DFT results

YO<sub>2</sub> (Fm-3m, no. 225) by DFT (PBEsol) → reflectance (589 nm) 61.63 %, index of refraction n for 589 nm light 0.428, optical extinction coefficient at a wavelength of 589 nm 1.557, index of refraction n for 193 nm light 2.281, optical extinction coefficient at a wavelength of 193 nm 0.141
CsLiO<sub>8</sub>BrCl (R3m, no. 160) by GW (G0W0@PBEsol) → strong-absorption edge at α = 10 × 10⁴ cm⁻¹ 8.352 eV, reflectance (589 nm) 4.865 %, index of refraction n for 589 nm light 1.566, optical extinction coefficient at a wavelength of 589 nm 0.000, index of refraction n for 193 nm light 1.686, optical extinction coefficient at a wavelength of 193 nm 0.000
NbCo<sub>2</sub>Ir (Fm-3m, no. 225) by DFT (LDA) → E<sub>form</sub> -0.1 eV atom⁻¹
H<sub>6</sub>InGaN<sub>2</sub>F<sub>6</sub> (Cm, no. 8), -1% isotropic strain within the (001) plane by DFT (r2SCAN) → lattice parameter a 9.633 Å, b lattice parameter 5.636 Å, unit-cell parameter c 5.747 Å, density ρ 3.540 g cm⁻³, ⟨d<sub>NN</sub>⟩ 1.470 Å, shortest H–X distance (X in the first shell) 1.020 Å
YNi<sub>2</sub>TaO<sub>6</sub> (R3, no. 146), in the unit cell of ScNi<sub>2</sub>TaO<sub>6</sub> by hybrid DFT (HSE06) → calculated energy gap 4.7 eV
KNaMnCl6 (P312) by hybrid DFT (HSE06) → calculated energy gap 2.4 eV
Ni3Si (Pm-3m), +2.4% shear strain between [110] and [001] by SCAN → electronic DOS in a window of about ±0.2 eV centered on the Fermi energy 0.534 states/eV per atom, average band velocity magnitude at E<sub>F</sub> 1.587 10⁵ m/s, energy relative to the unstrained structure 3.061 meV/atom, shear stress 3.963 GPa
Pb<sub>3</sub>SnS<sub>4</sub> (C2/c, no. 15), under uniaxial strain of -0.5% in the [001] direction by hybrid DFT (HSE06) → atomic volume 26 Å³/atom
MgZn<sub>5</sub>Se<sub>6</sub> (R3, no. 146), in the unit cell of MgCd<sub>5</sub>Se<sub>6</sub> by hybrid DFT (HSE06) → calculated energy gap 1.8 eV
Fe<sub>2</sub>Ir (Cmcm, no. 63) by DFT (PBEsol) (remark: not the ground state) → lattice parameter a 2.582 Å, b lattice parameter 13.16 Å, unit-cell parameter c 4.009 Å, density ρ 14.82 g cm⁻³, ⟨d<sub>NN</sub>⟩ 2.483 Å
Sr<sub>2</sub>HfNbS<sub>6</sub> (P4/mmm, no. 123) by DFT (r2SCAN) → E<sub>form</sub> -1.8 eV atom⁻¹
KAsS<sub>3</sub> (Immm, no. 71) by DFT (LDA) → atomic volume 24 Å³/atom
Cr3Mo3Si2 (R-3), at 2.5 GPa by DFT (r2SCAN) → ΔV/V -0.930 %
LiCdSeH (R-3m, no. 166) by PET-OMat-S (machine-learned potential) → shear modulus (VRH average) 8.65 GPa, Young's modulus (Voigt–Reuss–Hill average) 23.32 GPa, elastic stiffness c11 42.69 GPa, elastic stiffness c12 29.18 GPa, elastic stiffness c13 17.19 GPa, elastic stiffness c33 28.35 GPa
Cu<sub>5</sub>Au<sub>2</sub>Al (I4/mmm, no. 139) by DFT (PBEsol) (remark: without LO-TO splitting) → highest Γ-point phonon frequency 297 cm^-1
Zr2InB (R-3m) by hybrid DFT (HSE06) → calculated energy gap 0.0 eV
ZrAu<sub>6</sub>Al (P4/mmm, no. 123) by EAM (force field) (remark: doubtful: it relaxed to a cell whose proportions differ from the given one's by over 8%) → atomic volume 18 Å³/atom
YCuO<sub>3</sub> (Pbcm, no. 57) by r²SCANh → calculated energy gap 2.1 eV
RhPdBi (P4/nmm, no. 129) by DFT (r2SCAN) → E<sub>form</sub> -0.2 eV atom⁻¹
1T-TiSe2 (P-3m1) by PET-MAD-S 1.6 (machine-learned potential) (remark: doubtful: it includes the strain energy of another functional's geometry) → structural energy difference relative to the R-3m form -0.76 meV/atom
HfWTi<sub>3</sub>C<sub>5</sub> (R3m, no. 160) by PET-MAD-S 1.6 (machine-learned potential) (remark: without LO-TO splitting) → highest Γ-point phonon frequency 705 cm^-1
α-indium(III) telluride by r²SCAN+rVV10 → E<sub>form</sub> -0.4 eV atom⁻¹ [lab value: In2Te3 (cubic, F-43m): formation enthalpy = -191.6 kJ/mol (298 K)]
zinc iodide (ZnI<sub>2</sub>) (R-3m, no. 166) by HSE06+D3(BJ) → calculated energy gap 2.8 eV [lab value: ZnI2 (I41/acd): band gap = 4.75 eV]
Ca2PI (P3m1) by DFT (PBEsol) → atomic volume 32 Å³/atom [lab value: Ca2PI (R-3m): volume = 29.75 Å³/atom (diffraction)]